Relaxed structures from a DFT study of Pt on Mg's site in MgF2 (P42/mnm)

They can include metastable forms and reference structures, such as a clean host or a free molecule. Learned potentials proposed many of the starting structures, and made any amorphous part.

A periodic cell (F52Mg25Pt, charge -2), relaxed in HSE06 with forces of up to 0.16 eV/Å left:
78
Lattice="9.2388 0 -3.0447 0 4.6194 -9.1341 4.6194 9.2388 0" pbc="T T T"
F 8.39 10.157 -10.69
Mg 6.888 7.013 -10.632
F 10.148 8.332 -10.641
Mg 11.67 11.64 -10.615
F 10.161 12.947 -10.611
F 8.334 5.94 -10.275
Mg 9.184 4.675 -9.17
F 1.492 6.077 -9.151
F 3.236 7.868 -9.153
F 6.186 10.454 -9.165
F 7.892 12.403 -9.159
Mg 4.589 4.627 -9.13
F 5.937 6.07 -9.108
F 10.652 6.063 -9.067
F 7.702 8.037 -9.056
Mg 4.595 9.282 -9.107
Mg 9.245 9.251 -9.15
F 10.646 10.645 -9.127
F 7.758 3.277 -8.915
Pt 4.505 12.871 -8.541
F 5.48 3.696 -7.601
F 3.734 5.534 -7.576
F 8.324 5.587 -7.555
Mg 2.264 6.882 -7.631
Mg 6.899 6.94 -7.622
F 5.478 8.315 -7.581
F 10.128 8.338 -7.611
F 3.625 10.039 -7.551
F 12.925 10.129 -7.611
F 8.385 10.177 -7.608
Mg 6.967 11.499 -7.636
Mg 11.498 11.513 -7.551
F 1.448 3.918 -7.334
F 10.639 5.96 -6.152
F 7.749 3.29 -6.082
Mg 4.626 4.597 -6.075
Mg 9.209 4.589 -6.118
F 6.025 6.002 -6.075
F 3.214 7.816 -6.093
F 7.765 7.879 -6.109
Mg 4.599 9.221 -6.061
Mg 9.187 9.249 -6.096
F 6.035 10.613 -6.106
F 10.569 10.648 -6.056
F 3.355 3.1 -6.019
F 8.29 1.046 -4.777
Mg 11.458 6.869 -4.651
F 9.994 8.226 -4.682
Mg 2.305 2.311 -4.571
F 0.893 3.708 -4.584
F 10.146 3.719 -4.599
F 3.718 5.522 -4.567
F 8.372 5.55 -4.59
Mg 2.312 6.944 -4.583
Mg 6.936 6.935 -4.559
F 5.516 8.311 -4.586
Mg 6.944 2.305 -4.533
F 5.522 3.698 -4.542
F 8.314 10.12 -4.529
F 11.995 8.112 -3.359
F 1.401 1.428 -3.096
Mg 9.276 4.606 -3.056
F 6.082 5.924 -3.083
F 3.18 7.816 -3.082
F 7.949 7.755 -3.077
Mg 9.302 9.187 -3.055
F 6.01 1.415 -3.021
F 3.202 3.232 -3.04
F 7.787 3.307 -3.038
Mg 4.607 4.62 -3.043
F 10.688 5.99 -3.035
Mg 4.606 9.247 -2.977
F 5.707 8.239 -1.858
F 3.731 0.886 -1.563
Mg 2.284 2.261 -1.518
F 5.458 3.714 -1.523
F 3.708 5.563 -1.536
Mg 6.96 6.897 -1.543

A periodic cell (F52Mg25Pt, charge -3, net moment 1 μB), relaxed in HSE06:
78
Lattice="9.2388 0 -3.0447 0 4.6194 -9.1341 4.6194 9.2388 0" pbc="T T T"
F 8.396 10.142 -10.682
Mg 6.891 6.986 -10.633
F 10.165 8.351 -10.64
Mg 11.601 11.599 -10.641
F 8.206 5.668 -10.427
F 10.016 12.816 -10.406
Mg 9.222 4.657 -9.209
Mg 4.541 4.654 -9.089
F 1.517 6.095 -9.132
F 5.92 6.08 -9.098
F 10.58 6.136 -9.079
F 3.271 7.878 -9.131
F 7.799 7.918 -9.092
Mg 9.245 9.252 -9.139
Mg 4.487 9.496 -9.113
F 6.272 10.46 -9.143
F 10.627 10.642 -9.07
Pt 4.278 12.375 -9.089
F 7.843 12.444 -9.074
F 12.463 12.462 -9.017
F 5.539 3.742 -7.584
F 8.306 5.562 -7.585
Mg 2.291 6.917 -7.619
Mg 11.535 6.919 -7.589
Mg 6.878 6.955 -7.628
F 5.495 8.37 -7.605
F 10.146 8.361 -7.623
F 12.951 10.125 -7.584
F 8.354 10.171 -7.613
Mg 6.931 11.546 -7.588
Mg 11.548 11.534 -7.576
F 3.716 5.531 -7.537
F 3.501 9.929 -7.405
F 1.335 3.853 -7.192
F 7.807 3.28 -6.101
Mg 4.638 4.604 -6.065
Mg 9.257 4.619 -6.119
F 6.01 6.039 -6.069
F 10.635 6.008 -6.115
F 7.75 7.881 -6.138
Mg 9.182 9.27 -6.117
F 6.047 10.588 -6.069
F 10.582 10.679 -6.07
F 3.415 3.066 -6.005
F 3.263 7.743 -6.04
Mg 4.618 9.185 -6.033
F 8.284 1.031 -4.751
F 9.975 8.15 -4.837
Mg 2.335 2.287 -4.564
F 10.169 3.716 -4.593
F 5.604 3.766 -4.567
F 3.698 5.476 -4.567
F 8.334 5.502 -4.599
Mg 6.975 6.95 -4.551
F 5.559 8.32 -4.554
Mg 6.962 2.32 -4.541
F 0.939 3.731 -4.55
Mg 11.595 6.99 -4.537
F 8.338 10.065 -4.515
F 1.381 1.481 -3.088
F 3.283 3.142 -3.071
Mg 9.286 4.604 -3.067
F 6.064 5.988 -3.055
F 8.061 7.697 -3.093
F 3.233 7.833 -3.106
F 11.436 8.521 -3.096
F 5.903 1.594 -3.039
F 7.837 3.277 -3.023
Mg 4.645 4.575 -3.045
F 10.633 6.012 -3.04
Mg 9.487 9.105 -3.045
Mg 4.644 9.25 -2.937
F 5.95 8.423 -1.874
F 3.529 5.342 -1.693
F 3.77 0.872 -1.568
Mg 2.337 2.258 -1.514
F 5.525 3.786 -1.479
Mg 7.021 6.931 -1.526

A periodic cell (F52Mg25Pt, charge -4), relaxed in HSE06:
78
Lattice="9.2388 0 -3.0447 0 4.6194 -9.1341 4.6194 9.2388 0" pbc="T T T"
F 8.303 10.016 -10.848
Mg 6.901 6.904 -10.655
Mg 11.555 11.598 -10.652
F 10.096 12.965 -10.643
F 8.274 5.653 -10.468
F 10.225 8.474 -10.348
Mg 9.216 4.602 -9.242
F 7.684 3.32 -9.063
Pt 1.7 4.653 -9.122
Mg 4.293 4.668 -9.12
F 5.959 6.027 -9.107
F 10.652 5.987 -9.066
F 3.226 7.865 -9.124
F 7.734 7.945 -9.102
Mg 4.603 9.237 -9.117
Mg 9.104 9.459 -9.121
F 6.076 10.518 -9.144
F 10.698 10.652 -9.093
F 8.377 11.741 -9.149
Mg 2.208 6.83 -7.668
Mg 6.943 11.653 -7.69
F 5.452 3.742 -7.578
F 8.337 5.587 -7.642
Mg 6.887 6.914 -7.622
Mg 11.511 6.997 -7.646
F 5.502 8.313 -7.578
F 10.073 8.37 -7.613
F 3.709 10.142 -7.588
F 12.967 10.199 -7.618
Mg 11.507 11.594 -7.596
F 3.963 5.831 -7.385
F 8.222 10.068 -7.448
F 5.265 12.413 -7.206
Mg 9.229 4.693 -6.157
F 3.211 3.251 -6.068
F 7.771 3.323 -6.115
Mg 4.627 4.649 -6.055
F 10.622 6.101 -6.134
F 7.833 7.792 -6.058
F 12.314 7.921 -6.144
Mg 4.615 9.244 -6.061
Mg 9.222 9.206 -6.063
F 10.587 10.659 -6.116
F 6.137 5.945 -6.033
F 3.196 7.892 -6.049
F 6.13 10.462 -5.982
F 10.31 3.859 -4.854
F 12.92 10.259 -4.811
Mg 2.295 2.311 -4.58
Mg 6.961 2.3 -4.587
F 5.476 3.643 -4.59
F 0.868 3.71 -4.579
F 8.412 5.512 -4.571
Mg 11.581 6.932 -4.556
F 5.5 8.245 -4.592
F 10.112 8.285 -4.576
F 8.381 10.156 -4.553
F 3.731 5.574 -4.522
Mg 6.967 6.873 -4.515
F 1.434 1.35 -3.107
F 6.107 1.349 -3.113
F 10.084 2.451 -3.051
F 3.215 3.235 -3.115
F 7.699 3.282 -3.072
F 6.133 5.808 -3.131
F 7.872 7.847 -3.062
Mg 9.398 4.345 -3.046
Mg 4.628 4.583 -3.041
F 10.658 5.912 -3.038
F 12.321 7.787 -3.048
Mg 4.624 9.198 -2.985
Mg 9.303 9.242 -3.044
F 5.332 7.805 -1.951
F 3.979 1.183 -1.716
Mg 2.24 2.184 -1.46
F 5.482 3.669 -1.511
F 3.708 5.501 -1.547
Mg 6.986 6.963 -1.472

A periodic cell (F52Mg25Pt, charge +2), relaxed in DD-RSH-CAM with forces of up to 0.54 eV/Å left:
78
Lattice="9.2388 0 -3.0447 0 4.6194 -9.1341 4.6194 9.2388 0" pbc="T T T"
F 8.374 5.484 -10.726
Mg 6.821 7.031 -10.654
F 10.18 8.294 -10.665
F 10.154 12.946 -10.66
F 8.393 10.083 -10.638
Mg 11.477 11.489 -10.578
F 6.044 6.027 -9.162
F 10.632 6.003 -9.167
F 7.848 7.787 -9.161
F 12.459 12.473 -9.152
Mg 4.639 4.623 -9.138
F 1.346 5.954 -9.139
F 3.184 7.809 -9.146
Mg 9.281 9.161 -9.116
Mg 4.593 9.265 -9.142
F 10.642 10.616 -9.084
F 6.03 10.674 -9.143
F 7.828 12.446 -9.145
Mg 9.239 4.616 -8.988
F 0.869 3.752 -7.687
F 5.513 8.35 -7.651
F 5.52 3.72 -7.609
F 3.7 5.533 -7.639
F 8.318 5.508 -7.569
Mg 6.921 6.935 -7.603
Mg 2.392 6.981 -7.555
F 10.166 8.298 -7.591
F 8.38 10.081 -7.616
F 3.701 10.169 -7.63
F 12.967 10.173 -7.649
Mg 7.048 11.449 -7.628
Mg 11.537 11.556 -7.585
F 3.192 3.226 -6.131
Mg 4.603 4.649 -6.106
F 6.017 6.037 -6.092
F 10.634 6 -6.117
F 7.846 7.821 -6.086
F 3.23 7.857 -6.061
Mg 9.261 9.208 -6.072
Mg 4.641 9.259 -6.132
F 6.032 10.674 -6.135
F 7.831 3.185 -6.043
Mg 9.222 4.598 -6.045
F 10.671 10.632 -6.047
Mg 2.327 2.301 -4.593
Mg 6.815 2.408 -4.55
F 5.483 3.777 -4.562
F 3.697 5.559 -4.587
Mg 2.312 6.929 -4.567
Mg 6.942 6.922 -4.575
Mg 11.472 6.877 -4.623
F 5.545 8.349 -4.609
F 8.343 10.138 -4.569
F 0.897 3.685 -4.529
F 10.163 3.688 -4.548
F 8.351 5.508 -4.527
F 10.163 8.324 -4.539
F 12.994 10.108 -4.494
Mg 4.624 9.241 -3.19
F 3.221 3.241 -3.094
Mg 4.582 4.696 -3.062
F 1.404 1.384 -3.026
F 6.034 1.413 -3.033
F 7.832 3.184 -3.035
Mg 9.27 4.592 -3.036
F 10.679 6.048 -3.032
F 6.015 6.071 -3.018
F 7.819 7.83 -3.016
F 3.231 7.854 -3.012
F 12.517 7.901 -3.038
Mg 9.224 9.235 -3.04
Pt 13.853 9.239 -3.049
Mg 2.386 2.368 -1.6
F 3.709 0.911 -1.518
F 5.47 3.775 -1.54
F 3.683 5.563 -1.513
Mg 7.042 6.826 -1.524
F 5.491 8.374 -1.451

A periodic cell (F52Mg25Pt, charge +1, net moment 1 μB), relaxed in DD-RSH-CAM with forces of up to 0.52 eV/Å left:
78
Lattice="9.2388 0 -3.0447 0 4.6194 -9.1341 4.6194 9.2388 0" pbc="T T T"
F 10.163 8.31 -10.662
F 8.373 10.114 -10.652
F 10.157 12.949 -10.657
Mg 6.882 6.969 -10.63
Mg 11.502 11.507 -10.603
F 8.273 5.576 -10.478
Mg 4.614 9.248 -9.151
Mg 4.628 4.62 -9.139
F 1.386 5.988 -9.144
F 5.99 6.05 -9.12
F 10.651 6.018 -9.146
F 3.197 7.811 -9.147
F 7.812 7.852 -9.12
Mg 9.255 9.197 -9.124
F 10.645 10.618 -9.105
F 6.025 10.671 -9.15
F 12.455 12.441 -9.132
F 7.82 12.456 -9.15
Mg 9.202 4.651 -9.03
F 5.52 3.708 -7.616
F 0.867 3.752 -7.624
F 3.696 5.521 -7.628
F 8.315 5.519 -7.553
Mg 6.916 6.939 -7.604
Mg 2.361 6.964 -7.574
F 10.156 8.313 -7.607
F 5.512 8.352 -7.636
F 8.369 10.122 -7.613
F 12.975 10.143 -7.635
F 3.706 10.158 -7.636
Mg 7 11.492 -7.636
Mg 11.55 11.54 -7.594
F 3.2 3.222 -6.126
F 7.841 3.182 -6.062
Mg 4.614 4.63 -6.106
Mg 9.238 4.594 -6.064
F 6.022 6.024 -6.097
F 10.645 6 -6.111
F 3.226 7.849 -6.08
F 7.849 7.825 -6.095
Mg 9.258 9.219 -6.085
Mg 4.633 9.255 -6.127
F 10.67 10.628 -6.066
F 6.03 10.668 -6.13
Mg 2.321 2.31 -4.597
Mg 6.871 2.358 -4.556
F 0.896 3.707 -4.557
F 5.502 3.727 -4.579
F 10.165 3.691 -4.555
F 3.714 5.536 -4.585
F 8.36 5.497 -4.555
Mg 2.316 6.925 -4.573
Mg 6.955 6.91 -4.588
Mg 11.511 6.887 -4.617
F 5.556 8.33 -4.638
F 10.175 8.328 -4.563
F 8.351 10.141 -4.576
F 13.002 10.098 -4.57
Mg 4.669 9.198 -3.161
F 1.416 1.408 -3.06
F 3.225 3.23 -3.085
Mg 4.616 4.652 -3.067
F 6.059 5.997 -3.072
F 7.882 7.799 -3.072
Mg 9.244 9.229 -3.053
F 6.05 1.394 -3.042
F 7.846 3.179 -3.042
Mg 9.258 4.601 -3.041
F 10.675 6.038 -3.044
F 3.221 7.831 -3.046
F 12.487 7.86 -3.044
F 5.6 8.271 -1.716
Mg 2.368 2.341 -1.587
Mg 6.989 6.879 -1.562
F 3.715 0.9 -1.535
F 5.499 3.735 -1.54
F 3.708 5.539 -1.529
Pt 4.624 9.239 -0.017

A periodic cell (F52Mg25Pt, net moment 2 μB), relaxed in DD-RSH-CAM:
78
Lattice="9.2388 0 -3.0447 0 4.6194 -9.1341 4.6194 9.2388 0" pbc="T T T"
F 8.341 10.112 -10.654
Mg 6.9 6.947 -10.643
F 10.153 8.325 -10.649
Mg 11.502 11.499 -10.638
F 10.129 12.937 -10.648
F 8.282 5.572 -10.469
Mg 4.615 4.628 -9.139
Mg 9.241 4.614 -9.064
F 5.992 6.05 -9.123
F 10.664 6.034 -9.134
F 1.537 6.131 -9.143
F 3.261 7.874 -9.142
F 7.811 7.851 -9.124
Mg 9.24 9.21 -9.131
Mg 4.636 9.268 -9.146
F 10.629 10.621 -9.123
F 6.029 10.674 -9.142
F 12.435 12.438 -9.137
F 7.82 12.462 -9.142
F 12.963 10.149 -7.657
F 5.516 3.717 -7.628
F 3.727 5.53 -7.606
F 8.333 5.524 -7.581
Mg 6.926 6.93 -7.612
Mg 2.365 6.97 -7.596
F 10.144 8.321 -7.612
F 5.535 8.351 -7.626
F 3.718 10.143 -7.616
F 8.343 10.126 -7.621
Mg 6.97 11.527 -7.601
Mg 11.541 11.546 -7.62
F 0.965 3.658 -7.423
F 3.257 3.189 -6.08
F 7.803 3.234 -6.109
Mg 4.629 4.618 -6.098
Mg 9.23 4.602 -6.077
F 6.031 6.022 -6.096
F 10.638 6.002 -6.111
F 3.233 7.848 -6.081
F 7.84 7.827 -6.095
Mg 4.641 9.247 -6.114
Mg 9.242 9.231 -6.094
F 6.068 10.616 -6.083
F 10.614 10.66 -6.112
F 12.906 10.191 -4.769
Mg 2.33 2.303 -4.572
Mg 6.901 2.323 -4.59
F 5.528 3.723 -4.571
F 10.153 3.706 -4.576
F 3.727 5.528 -4.58
F 8.336 5.498 -4.566
Mg 2.316 6.925 -4.573
Mg 6.945 6.919 -4.58
Mg 11.506 6.879 -4.596
F 5.538 8.326 -4.611
F 10.144 8.319 -4.585
F 8.355 10.133 -4.564
F 0.908 3.7 -4.535
F 1.436 1.411 -3.055
F 6.051 1.387 -3.05
F 3.242 3.228 -3.068
Mg 4.631 4.639 -3.061
F 6.061 5.998 -3.068
F 3.207 7.816 -3.058
F 7.879 7.8 -3.068
Mg 4.63 9.235 -3.128
Mg 9.256 9.222 -3.053
F 7.842 3.175 -3.049
Mg 9.235 4.581 -3.046
F 10.61 5.976 -3.05
F 12.334 7.719 -3.049
F 5.589 8.277 -1.723
Mg 2.369 2.35 -1.554
F 3.742 0.912 -1.544
F 5.53 3.737 -1.538
F 3.718 5.524 -1.543
Mg 6.971 6.902 -1.548
Pt 4.626 9.234 -0.007

A periodic cell (F52Mg25Pt, charge -1, net moment 1 μB), relaxed in DD-RSH-CAM with forces of up to 0.10 eV/Å left:
78
Lattice="9.2388 0 -3.0447 0 4.6194 -9.1341 4.6194 9.2388 0" pbc="T T T"
F 8.354 10.116 -10.656
Mg 6.883 6.955 -10.617
F 10.14 8.325 -10.636
Mg 11.512 11.515 -10.638
F 10.134 12.949 -10.631
F 8.142 5.688 -10.141
F 6.044 10.66 -9.152
Mg 4.596 4.638 -9.135
Mg 9.226 4.626 -9.066
F 10.676 6.041 -9.109
F 5.886 6.112 -9.076
F 1.573 6.153 -9.145
F 3.267 7.888 -9.141
F 7.747 7.949 -9.081
Mg 9.224 9.224 -9.125
Mg 4.641 9.272 -9.146
F 10.624 10.62 -9.128
F 12.434 12.412 -9.113
F 7.835 12.454 -9.149
F 12.96 10.139 -7.67
F 5.516 3.721 -7.633
F 3.71 5.514 -7.584
Mg 6.924 6.928 -7.615
Mg 2.343 6.957 -7.598
F 10.133 8.328 -7.615
F 5.524 8.363 -7.616
F 3.718 10.146 -7.618
F 8.345 10.155 -7.61
Mg 11.542 11.539 -7.616
Mg 6.947 11.553 -7.608
F 8.334 5.532 -7.518
F 0.988 3.643 -7.328
F 3.276 3.179 -6.067
F 7.793 3.24 -6.113
Mg 4.638 4.609 -6.096
Mg 9.234 4.598 -6.071
F 6.032 6.015 -6.095
F 10.649 5.999 -6.101
F 3.222 7.85 -6.091
F 7.84 7.834 -6.096
Mg 9.233 9.241 -6.096
Mg 4.637 9.251 -6.121
F 6.078 10.608 -6.079
F 10.595 10.67 -6.125
F 12.883 10.206 -4.864
F 5.538 8.317 -4.673
Mg 2.329 2.31 -4.576
Mg 6.924 2.297 -4.584
F 5.526 3.694 -4.582
F 10.153 3.703 -4.574
F 3.739 5.522 -4.577
F 8.347 5.486 -4.576
Mg 2.316 6.925 -4.573
Mg 6.947 6.921 -4.577
Mg 11.528 6.892 -4.596
F 10.162 8.336 -4.607
F 8.355 10.128 -4.559
F 0.911 3.71 -4.522
F 1.438 1.437 -3.079
F 3.247 3.229 -3.064
Mg 4.647 4.625 -3.067
F 6.124 5.901 -3.111
F 10.604 5.962 -3.051
F 7.986 7.737 -3.115
F 3.195 7.808 -3.082
Mg 4.645 9.223 -3.125
Mg 9.275 9.211 -3.057
F 6.036 1.395 -3.043
F 7.827 3.19 -3.039
Mg 9.23 4.577 -3.046
F 12.297 7.696 -3.047
F 5.73 8.162 -2.051
F 3.738 0.901 -1.561
Mg 2.359 2.333 -1.553
F 3.731 5.524 -1.555
Mg 6.988 6.894 -1.575
F 5.517 3.734 -1.537
Pt 4.627 9.235 -0.007

A periodic cell (F52Mg25Pt, charge -2), relaxed in DD-RSH-CAM with forces of up to 0.37 eV/Å left:
78
Lattice="9.2388 0 -3.0447 0 4.6194 -9.1341 4.6194 9.2388 0" pbc="T T T"
F 8.38 10.142 -10.684
Mg 6.883 7.011 -10.623
F 10.141 8.341 -10.635
Mg 11.632 11.616 -10.612
F 10.149 12.956 -10.611
F 8.268 5.902 -10.192
F 3.268 7.889 -9.154
F 6.185 10.494 -9.156
F 7.88 12.412 -9.153
Mg 4.59 4.634 -9.126
Mg 9.19 4.673 -9.14
F 1.552 6.143 -9.145
F 5.918 6.097 -9.091
F 10.663 6.071 -9.084
Mg 9.238 9.248 -9.146
Mg 4.617 9.291 -9.11
F 10.637 10.647 -9.123
F 7.706 8.028 -9.05
F 7.754 3.254 -8.919
Pt 4.47 12.879 -8.527
F 5.477 3.709 -7.601
F 3.732 5.521 -7.571
Mg 2.296 6.913 -7.622
Mg 6.904 6.945 -7.618
F 5.495 8.34 -7.579
F 10.123 8.344 -7.617
F 3.636 10.035 -7.554
F 12.937 10.122 -7.627
F 8.383 10.164 -7.606
Mg 6.998 11.508 -7.618
Mg 11.506 11.516 -7.554
F 8.319 5.571 -7.539
F 1.379 3.848 -7.297
F 10.624 5.971 -6.155
F 7.744 3.283 -6.085
Mg 4.631 4.6 -6.076
Mg 9.199 4.588 -6.107
F 6.026 6.016 -6.076
F 3.219 7.817 -6.087
F 7.78 7.861 -6.106
Mg 4.608 9.228 -6.069
Mg 9.194 9.248 -6.098
F 6.058 10.619 -6.097
F 10.558 10.667 -6.079
F 3.351 3.113 -6.012
F 12.866 10.272 -4.856
Mg 11.443 6.856 -4.665
F 10.005 8.258 -4.681
Mg 2.311 2.316 -4.568
F 0.889 3.717 -4.558
F 10.14 3.729 -4.598
F 3.725 5.514 -4.568
F 8.362 5.528 -4.585
Mg 2.308 6.937 -4.592
Mg 6.938 6.936 -4.563
F 5.523 8.321 -4.607
Mg 6.934 2.301 -4.544
F 5.524 3.712 -4.545
F 8.326 10.121 -4.537
F 11.984 8.023 -3.344
F 1.425 1.439 -3.087
Mg 9.261 4.594 -3.051
F 6.092 5.931 -3.093
F 3.168 7.793 -3.096
F 7.951 7.751 -3.087
Mg 9.295 9.194 -3.057
F 6.013 1.419 -3.025
F 3.217 3.231 -3.045
F 7.797 3.268 -3.037
Mg 4.62 4.626 -3.047
F 10.659 5.971 -3.048
Mg 4.614 9.241 -2.998
F 5.705 8.212 -1.911
F 3.745 0.887 -1.561
Mg 6.967 6.902 -1.55
Mg 2.312 2.29 -1.524
F 5.482 3.741 -1.528
F 3.709 5.548 -1.545

A periodic cell (F52Mg25Pt, charge -3, net moment 1 μB), relaxed in DD-RSH-CAM with forces of up to 0.20 eV/Å left:
78
Lattice="9.2388 0 -3.0447 0 4.6194 -9.1341 4.6194 9.2388 0" pbc="T T T"
F 8.398 10.132 -10.674
Mg 6.891 6.985 -10.624
F 10.156 8.354 -10.635
Mg 11.563 11.582 -10.624
F 9.992 12.819 -10.378
F 8.193 5.683 -10.342
Mg 9.221 4.65 -9.173
Mg 4.543 4.657 -9.078
F 1.582 6.148 -9.131
F 5.915 6.098 -9.08
F 10.619 6.116 -9.09
F 3.29 7.915 -9.129
F 7.783 7.929 -9.086
Mg 9.241 9.247 -9.136
Mg 4.502 9.5 -9.118
F 6.258 10.506 -9.139
F 10.628 10.633 -9.064
Pt 4.226 12.433 -9.097
F 7.824 12.46 -9.069
F 12.436 12.454 -9.007
F 5.52 3.74 -7.576
F 8.319 5.559 -7.567
Mg 2.318 6.947 -7.61
Mg 11.536 6.918 -7.597
Mg 6.885 6.955 -7.623
F 5.506 8.378 -7.596
F 10.127 8.355 -7.635
F 12.97 10.126 -7.601
F 8.355 10.164 -7.618
Mg 6.95 11.548 -7.575
Mg 11.549 11.533 -7.572
F 3.724 5.53 -7.53
F 3.541 9.941 -7.402
F 1.285 3.781 -7.14
F 7.791 3.284 -6.103
Mg 4.646 4.606 -6.062
Mg 9.249 4.618 -6.107
F 6.023 6.038 -6.07
F 10.642 6 -6.127
F 7.749 7.868 -6.138
Mg 9.179 9.269 -6.129
F 6.081 10.581 -6.056
F 10.575 10.689 -6.09
F 3.398 3.089 -5.998
F 3.255 7.759 -6.037
Mg 4.63 9.189 -6.038
F 9.962 8.157 -4.872
F 12.877 10.276 -4.834
Mg 2.344 2.287 -4.559
Mg 6.952 2.319 -4.553
F 10.163 3.725 -4.591
F 5.588 3.755 -4.566
F 3.721 5.481 -4.573
F 8.345 5.498 -4.593
Mg 6.977 6.946 -4.554
Mg 11.557 6.975 -4.557
F 5.558 8.317 -4.577
F 0.925 3.724 -4.518
F 8.365 10.078 -4.528
F 1.425 1.468 -3.074
F 3.285 3.152 -3.075
Mg 4.655 4.583 -3.054
Mg 9.276 4.594 -3.063
F 6.098 5.973 -3.07
F 8.056 7.7 -3.099
F 3.211 7.824 -3.122
F 11.329 8.455 -3.093
F 5.946 1.573 -3.036
F 7.842 3.257 -3.028
F 10.624 5.987 -3.042
Mg 9.484 9.1 -3.047
Mg 4.648 9.246 -2.969
F 5.917 8.36 -1.934
F 3.568 5.349 -1.703
F 3.787 0.884 -1.555
Mg 2.368 2.289 -1.517
F 5.533 3.789 -1.497
Mg 7.033 6.931 -1.535

A periodic cell (F52Mg25Pt, charge -4), relaxed in DD-RSH-CAM with forces of up to 0.21 eV/Å left:
78
Lattice="9.2388 0 -3.0447 0 4.6194 -9.1341 4.6194 9.2388 0" pbc="T T T"
F 8.293 9.977 -10.842
Mg 6.894 6.914 -10.652
Mg 11.52 11.569 -10.64
F 10.082 12.962 -10.646
F 8.243 5.657 -10.403
F 10.212 8.483 -10.321
Mg 9.206 4.607 -9.208
F 8.314 11.703 -9.163
Pt 1.737 4.662 -9.11
Mg 4.318 4.711 -9.122
F 10.646 6.016 -9.056
F 5.95 6.07 -9.102
F 3.271 7.866 -9.127
F 7.726 7.942 -9.088
Mg 4.613 9.247 -9.12
Mg 9.098 9.448 -9.113
F 6.05 10.554 -9.145
F 10.663 10.671 -9.085
F 12.316 12.514 -9.072
Mg 6.95 11.642 -7.678
F 5.444 3.75 -7.588
F 8.317 5.572 -7.626
Mg 2.24 6.855 -7.646
Mg 6.884 6.925 -7.615
Mg 11.511 6.994 -7.64
F 5.508 8.338 -7.577
F 10.084 8.38 -7.587
F 3.706 10.134 -7.585
F 12.954 10.174 -7.632
Mg 11.498 11.59 -7.601
F 3.972 5.824 -7.352
F 8.229 10.056 -7.449
F 5.337 12.474 -7.158
Mg 9.213 4.687 -6.154
F 3.235 3.222 -6.058
F 7.752 3.309 -6.131
Mg 4.638 4.644 -6.051
F 10.611 6.099 -6.139
F 7.834 7.789 -6.057
F 12.341 7.866 -6.135
Mg 4.617 9.245 -6.067
Mg 9.216 9.211 -6.061
F 10.572 10.679 -6.122
F 6.133 5.965 -6.034
F 3.199 7.889 -6.033
F 6.117 10.477 -5.97
F 10.278 3.854 -4.865
F 12.893 10.257 -4.872
Mg 2.293 2.315 -4.579
Mg 6.952 2.297 -4.595
F 0.863 3.729 -4.565
F 5.49 3.662 -4.584
F 8.389 5.498 -4.59
Mg 11.551 6.9 -4.568
F 5.504 8.264 -4.61
F 10.117 8.297 -4.585
F 8.379 10.136 -4.554
F 3.73 5.549 -4.526
Mg 6.965 6.873 -4.522
F 1.431 1.376 -3.11
F 6.108 1.358 -3.118
F 3.219 3.237 -3.124
F 7.73 3.232 -3.078
F 6.119 5.82 -3.147
F 7.897 7.811 -3.076
Mg 9.309 9.239 -3.053
F 10.164 2.519 -3.034
Mg 9.393 4.333 -3.036
Mg 4.625 4.586 -3.046
F 10.636 5.886 -3.041
F 12.273 7.712 -3.046
Mg 4.622 9.199 -3.015
F 5.417 7.863 -2.003
F 3.989 1.172 -1.745
F 3.708 5.493 -1.551
Mg 2.263 2.206 -1.468
F 5.498 3.696 -1.523
Mg 6.991 6.93 -1.501
